rev-vdW-DF2 run on 2H-WTe2 (remark: doubtful) finished: calculated density = 9.540 g/cm^3 [observed: WTe2 (orthorhombic, Pmn21): density 9.49 g/cm³]
r2SCAN meta-GGA run on TaWMo2 (space group P2/m), +2% equibiaxial strain in (001), other strain components zero finished: calculated band gap = 0.0 eV
PBE+D3(BJ) run on CdCl2 (space group R-3m), [0001], [1-100] shear strain component = +3% finished: average distance from each atom to its closest neighbor = 2.650 Å, shortest Cd–neighbor distance in the first coordination shell = 2.650 Å, maximum first-shell Cd–neighbour separation r_max = 2.657 Å
DFT (PBE) run on KHF2 (space group I4/mcm) (remark: doubtful) finished: hole effective mass (harmonic mean over directions) = 4.656 m0
DFT (PBE) run on Hf2Fe3Si (space group P63/mmc) finished: E_form = -0.6 eV per atom
r2SCAN meta-GGA run on La2TiFeO6 (space group Fm-3m) finished: total magnetic moment per atom = 0.4 μB/atom
PBE+D3(BJ) run on Cd2In2O5 (space group P-3m1) finished: calculated band gap = 0.4 eV
PET-OMat-S (machine-learned potential) run on GaSnTe2 (space group P4/mmm) finished: E_form = -0.2 eV per atom
MACE-MPA-0 (machine-learned potential) run on FePd2PtNi4 (space group P4mm) finished: atomic volume = 13 A^3/atom
DFT (PBEsol) run on CaCu2Si2 (space group I4/mmm) finished: ρλ figure of merit for c-axis transport = 9.549 10⁻¹⁶ Ω m²
DFT (PBE) run on NbZr3O8 (space group P-4m2) (remark: doubtful) finished: DOS near EF (about ±0.4 eV) = 0.252 states/eV per atom
r2SCAN meta-GGA run on Sc2LuAlO6 (space group P-6m2), external pressure of 1.5 GPa finished: hole effective mass (harmonic mean over directions) = 1.347 m0
DFT (PBEsol) run on CoZrN2Cl (space group F222), +2.4% isotropic strain within the (001) plane (remark: doubtful) finished: elastic strain energy = 5.891 meV per atom
DFT (PBE) run on rutile TaO2 finished: DOS near EF (about ±0.2 eV) = 0.398 states/eV per atom
HSE06@PBE run on ZnS (space group P3m1) finished: calculated smallest valence-to-conduction band gap at the same k-point = 3.172 eV [observed: ZnS (cubic, F-43m): band gap 3.68 eV (298 K)]
DFT-LDA run on PbSnSTe (space group Amm2) finished: atomic volume = 28 A^3/atom
PW91 run on tetragonal PdF2 finished: calculated band gap = 0.0 eV
DFT (PBEsol) run on AlB4N5 (space group R3m), +2% equibiaxial strain in (10-10), other strain components zero finished: hole effective mass (harmonic mean over directions) = 0.931 m0, elastic strain energy = 13.64 meV per atom, mean biaxial stress (tension positive) = 15.93 GPa
CHGNet 0.3.0 (machine-learned potential) run on KO3Br (space group R3m), -2% isotropic strain within the (0001) plane finished: atomic volume = 18 A^3/atom [observed: unstrained KO3Br (R3m): volume 16.95 Å³/atom (diffraction)]
PET-MAD-S 1.6 (machine-learned potential) run on Y5Al2N7 (space group R-3m) finished: G_VRH = 96.95 GPa, Hill-averaged Young's modulus = 244.5 GPa, elastic modulus C11 = 289.2 GPa, elastic modulus C12 = 134.5 GPa, elastic modulus C13 = 80.40 GPa, elastic modulus C33 = 367.0 GPa
MACE-MPA-0 (machine-learned potential) run on Mo7Ir3 (space group P3m1) (remark: without LO-TO splitting) finished: highest Γ-point phonon frequency = 186 cm-1
PET-MAD-S 1.6 (machine-learned potential) run on Hf3NbSe8 (space group C2/m) finished: K0 = 55 GPa
MACE-MPA-0 (machine-learned potential) run on GaAl2P2N (space group P3m1) finished: E_form = -0.6 eV per atom
HSEsol run on ScBiSe2Te, 2D sheet (remark: doubtful) finished: valence band maximum below the vacuum level = 5.3 eV
DFT (PBEsol) run on TiV2NbO8 (space group Pmmm), external pressure of 10 GPa finished: atomic volume = 10 A^3/atom
DFT (PBEsol) run on Sc5In2N7 (space group I4/mmm), external pressure of 9 GPa (remark: doubtful: the gap is so narrow that the bands may be crossed or inverted) finished: calculated smallest valence-to-conduction band gap at the same k-point = 0.067 eV
HSE06 hybrid DFT run on lithium niobate-type MgTiO3 finished: calculated band gap = 5.1 eV [observed: MgTiO3 (geikielite, R-3): band gap 3.7 eV]
DFT (PBEsol) run on TiSn3S4Se4 (space group C2/m), under uniaxial strain of -1.2% in the [001] direction finished: atomic volume = 24 A^3/atom
SevenNet-0 (machine-learned potential) run on cubic TiAl3 finished: G_VRH = 10.00 GPa, Hill-averaged Young's modulus = 29.00 GPa, elastic modulus C11 = 121.2 GPa, elastic modulus C12 = 83.37 GPa, elastic modulus C44 = 6.34 GPa, Poisson's ratio (Hill) = 0.450 [observed: TiAl3 (tI8, I4/mmm): shear modulus 93 GPa (polycrystal, average of single-crystal constants); TiAl3 (I4/mmm): Young's modulus 220 GPa (nanoindentation), Poisson's ratio 0.16 (single crystal)]
WC run on thortveitite-type Mg2As2O7 finished: calculated smallest valence-to-conduction band gap at the same k-point = 2.869 eV
PBE+U run on Ca2GdIn2P4 (space group Pnnm) finished: atomic volume = 24 A^3/atom
PET-OMAD-S (machine-learned potential) run on GaB2N3 (space group Imm2) finished: atomic volume = 7 A^3/atom